Computed values

At the r2SCAN level, Cu$_{4}$Pt (001) [Immm] (film 13.2 angstroms in thickness) shows a density of electronic states g(E) within roughly 0.2 eV on either side of the Fermi level of 0.388 states/eV per atom. According to HSE06@PBE, vacancy-ordered double perovskite Cl$_{6}$Rb$_{2}$Te (111) (film 6.1 angstroms in thickness) has a calculated energy band gap of 3.6 eV. In experiments on bulk Cl6Rb2Te (Fm-3m), the optical gap is 2.38 eV (300 K, diffuse reflectance). According to PET-OMat-S (machine-learned potential), Al substituting for In (site 2 of 3) in Ga$_{4}$In$_{3}$P$_{7}$ [P1] (site fraction 1/6) has an energy of substitution of -0.8 eV. At the HSE06@PBE level, GeSi$_{5}$ [I$\bar{4}$m2] shows a calculated E$_{g}$ (direct) of 1.189 eV. At the PBEsol level, w-BN [P6$_{3}$mc] shows a formation energy of -1.4 eV atom⁻¹. As measured, BN (P63mc) has a formation enthalpy of -263.2 kJ/mol, or -1.364 eV/atom (powder, 298.15 K, fluorine bomb calorimetry). According to HSE06@PBE, CdPbSTe (11$\bar{2}$0) [R3m] (film 6.3 angstroms in thickness) has an ionisation energy of 5.4 eV. According to PBEsol, Bi substituting for Sn in Ge$_{3}$Si$_{2}$Sn [P3m1] (site fraction 1/4) has a density of electronic states g(E) within roughly 0.4 eV on either side of the Fermi level of 0.170 states/eV per atom. At the PBE+D3(BJ) level, Cl$_{6}$CsMg$_{2}$Rb [P$\bar{6}$m2] shows a volume of 28 Å³/atom. According to PBE, ordered Na$_{0.75}$Li$_{0.25}$H [Pm$\bar{3}$m] has a bulk elastic modulus of 25 GPa. According to PBE+D3(BJ), BiCdSbSn (11$\bar{2}$0) [R3m] (film 7.0 angstroms in thickness) (remark: doubtful: it includes the strain energy of another functional's geometry) has a γ$_{surf}$ of 0.5 J/m^2. According to PBE+D3(BJ), W4S5Te3 [Cm] has a mean W–neighbor distance (3 nearest neighbors) of 2.407 Å. According to LDA, a neutral Si-on-C antisite defect in wurtzite CSi (36-atom supercell at +1.5% equibiaxial strain parallel to (0001), C-rich growth conditions) (remark: doubtful: it includes the strain energy of another functional's geometry) has a defect formation energy of 3.5 eV. According to LDA, In$_{4}$Sn [C2/m] has a density of electronic states g(E) within roughly 0.2 eV on either side of the Fermi level of 0.453 states/eV per atom. According to WC, a neutral Cd vacancy (site 5 of 6) in Cd3S2Se [Cm] (36-atom cell, from the pure elements) (remark: doubtful: it includes the strain energy of another functional's geometry) has a defect formation energy of 3.7 eV. According to WC, Sn2Sb2Se5 [Cm] (remark: without LO-TO splitting) has a highest optical phonon frequency at Γ of 161 cm⁻¹. According to PBE, a neutral Al-on-Cu antisite defect in Al$_{4}$CuRh [I422] (relative to the pure elements, supercell of 24 atoms) has a defect formation energy of 0.5 eV.